First-principles data

We ran SOGGA11 on SnHg3ZnTe5 [R3m] and found that its volume is 38.9 Å³/atom. Experimentally, TiGe2 (Fddd) has a volume of 15.97 Å³/atom (diffraction). When TiGe2 [I4/mmm, #139] is calculated with hybrid DFT (HSE06), the volume is 15.9 Å³/atom. When InAl3As2Sb2 [R3m, #160] (-3% biaxial strain in the (0001) plane) is calculated with DFT (LDA), the volume is 25.5 Å³/atom. We ran PET-OMAD-S (machine-learned potential) on Be2Hg4Se5Te [P3m1, #156] and found that its volume is 25.4 Å³/atom. We ran BEEF-vdW on CdZn3SeTe3 [R3m, #160] (at 4 GPa) and found that its volume is 27.9 Å³/atom. When PdGa (P213) is measured, the volume is 14.68 Å³/atom (295 K, diffraction). We ran DFT (PBEsol) on PdGa [P213] and found that its volume is 14.5 Å³/atom. We ran r2SCAN+D3(BJ)-ATM on InAl3PAs3 [Pmm2, #25] (-2% uniaxial strain along [010]) and found that its volume is 23.0 Å³/atom. When NiPt3 [Pmmm, #47] is calculated with MACE-MPA-0 (machine-learned potential), the volume is 14.7 Å³/atom. We ran BEEF-vdW on Ba4BiAsO8 [Cmmm, #65] and found that its volume is 17.4 Å³/atom. When TiMoReS6 [Cm, #8] (at 3 GPa) is calculated with r2SCAN+D3(BJ), the volume is 17.0 Å³/atom. When TiGeO4 [Cmmm, #65] is calculated with PET-OMAD-S (machine-learned potential), the volume is 9.9 Å³/atom. We ran hybrid DFT (HSE06) on BeAg2TiS4 [I-42m, #121] (-2% uniaxial strain along [100]) and found that its volume is 20.2 Å³/atom. In the lab, BaSe3 (P-421m) shows a volume of 28.15 Å³/atom (diffraction). We ran PBEsol+D3(BJ) on BaSe3 [Cmcm, #63] and found that its volume is 30.0 Å³/atom. We ran rVV10 on HfPbSe3Te [P3m1, #156] (+1.6% biaxial strain in the (0001) plane) and found that its volume is 29.2 Å³/atom. When LiAgPbF6 [P312, #149] is calculated with DFT (PBEsol), the volume is 14.3 Å³/atom. We ran hybrid DFT (HSE06) on ordered MgSe0.5Te0.5 [R3m, #160] (-1.2% biaxial strain in the (0001) plane) and found that its volume is 29.3 Å³/atom. Experimentally, unstrained Ag2GeS3 (Cmc21) has a volume of 22.06 Å³/atom (diffraction). We ran hybrid DFT (HSE06) on Ag2GeS3 [Cc, #9] (+1% biaxial strain in the (010) plane) and found that its volume is 22.8 Å³/atom. When Cu2ZnGeSe2S2 [C2, #5] is calculated with hybrid DFT (HSE06), the volume is 20.4 Å³/atom. When NaAg2AuS2 [C2/m] is calculated with SevenNet-l3i5 (machine-learned potential), the volume is 29.6 Å³/atom. We ran DFT (PBEsol) on RbLaSnBr6 [P312] (+1% biaxial strain in the (11-20) plane) and found that its volume is 41.0 Å³/atom. We ran MACE-MPA-0 (machine-learned potential) on Ba2IrZnN [P4/mmm, #123] (-1% uniaxial strain along [110]) and found that its volume is 26.7 Å³/atom. Experimentally, NiSi (Pnma) has a volume of 12.15 Å³/atom (diffraction). When NiSi [Pmmn] is calculated with SCAN, the volume is 11.2 Å³/atom. When MgCd4S2Se3 [R3m, #160] (-3% uniaxial strain along [0001]) is calculated with hybrid DFT (HSE06), the volume is 26.7 Å³/atom. We ran DFT (r2SCAN) on Mg2La3Ag [P4/mmm, #123] and found that its volume is 30.1 Å³/atom.